We ran PET-OMAD-S (machine-learned potential) on tetragonal Al2NP (space group P-4m2) and found that its E_f is -0.76 eV atom⁻¹.
We ran DFT-PBE on trigonal CsScMoWO8 (space group P3m1) and found that its lattice constant a is 5.893 Å, its cell length c is 8.416 Å, its theoretical density is 3.843 g/cm³ and its nearest-neighbor distance averaged over all atoms is 1.937 Å.
When rhombohedral SnZrO3 (space group R3m) (biaxially strained by -1% in the (0001) plane) is calculated with DFT-PBEsol, the lattice constant a is 5.826 Å, the cell length c is 7.318 Å, the theoretical density is 5.974 g/cm³, the nearest-neighbor distance averaged over all atoms is 2.058 Å, the min. O–1NN distance is 2.015 Å and the longest O–neighbour distance in the first coordination sphere is 2.229 Å.
We ran DFT-r2SCAN on trigonal HfMoN2 (space group P-3m1) and found that its V/N is 10.9 Å³/atom.
We ran AM05 on C14 YMg2 (space group P63/mmc) (remark: doubtful: it includes the strain energy of another functional's geometry) and found that its E_f is -0.08 eV atom⁻¹. In experiments on it, the formation enthalpy is -42.61 kJ/mol (calorimetry).
When monoclinic IrPtSi2 (space group P21/m) (biaxially strained by -2.4% in the (001) plane) is calculated with DFT-PBE, the V/N is 14.5 Å³/atom.
When YScInN3 (space group P3m1) (+1.6% biaxial strain in the (10-10) plane, other dimensions held) is calculated with PBE0, the computed band gap is 2.89 eV.
When BN (space group P63/mmc) is calculated with PBE+rVV10L, the V/N is 9.4 Å³/atom. In experiments on BN (P63/mmc), the volume is 9.04 Å³/atom (diffraction).